First-principles data

hexagonal Ti3C2Ge (#194) by LAK => density of states within about 0.4 eV of the Fermi energy 0.301 states/eV per atom
NdRh2Si2 (I4/mmm), neutral Si vacancy, 25-atom cell by GGA-PBEsol => density of states within about 0.4 eV of the Fermi energy 0.471 states/eV per atom
wolfram (W) by revPBE => density of states within about 0.4 eV of the Fermi energy 0.463 states/eV per atom
1T-tantalum(IV) selenide, P_Se defect, biaxial ε_∥ = -2.25% on (0001), 12.5% P by PBE+D3(BJ) => density of states within about 0.4 eV of the Fermi energy 0.442 states/eV per atom
hexagonal ordered Ta0.5Nb0.5Co3 (#187), Va_Co^0 defect (site 2 of 2), 24 atoms per supercell by GGA-PBE => density of states within about 0.4 eV of the Fermi energy 1.101 states/eV per atom
Fe2AlB2 MAB phase by r²SCAN => density of states within about 0.4 eV of the Fermi energy 0.217 states/eV per atom, spin polarization near E_F 13.29 %, maximum local spin moment 1.575 μ_B [observed: ordered moment = 1.22 μB (for Fe, 5 K, SQUID saturation magnetization per Fe atom)]
tetragonal LaSbTe (#129), Te_i^0 defect, 24 atoms per supercell by PBE+D3(BJ) (remark: doubtful) => density of states within about 0.4 eV of the Fermi energy 0.366 states/eV per atom
orthorhombic ZrSc5GaTe2 (#38) by GGA-PBE => density of states within about 0.4 eV of the Fermi energy 0.926 states/eV per atom
tetragonal TaMoN (#129) by GGA-PBE => density of states within about 0.4 eV of the Fermi energy 0.280 states/eV per atom
Sc2Ta2GaAs (F222), neutral Ga-on-As antisite, 36-atom cell by r²SCAN+D3(BJ) => density of states within about 0.4 eV of the Fermi energy 0.481 states/eV per atom
hexagonal ordered Sn0.5Ge0.5 (#186) by r²SCAN => density of states within about 0.4 eV of the Fermi energy 0.045 states/eV per atom
Li4Mg3Cd (R-3m), In substituting for Mg (8-fold site), 1 in 12 by r²SCAN => density of states within about 0.4 eV of the Fermi energy 0.341 states/eV per atom
tetragonal La2H5 (#141), F_H defect (14-fold site), 10% F substitution by revPBE => density of states within about 0.4 eV of the Fermi energy 0.175 states/eV per atom
monoclinic Ti4Ni4GeSi3 (#6), Ag_Ni defect (site 1 of 4), 25% Ag substitution by GGA-PBEsol (remark: doubtful: the average over energy may be far from the value at the Fermi level itself, and can even change the other way) => density of states within about 0.4 eV of the Fermi energy 0.572 states/eV per atom
HfTiGe2Si2 (F222), Ta substituting for Ti, 1 in 6 by GGA-PBE => density of states within about 0.4 eV of the Fermi energy 0.333 states/eV per atom
orthorhombic ScTaB4 (#47) by GGA-PBEsol => density of states within about 0.4 eV of the Fermi energy 0.115 states/eV per atom, Hill-averaged shear modulus G_H 259.5 GPa, VRH-averaged elastic modulus E 586.1 GPa, VRH Poisson's ratio 0.129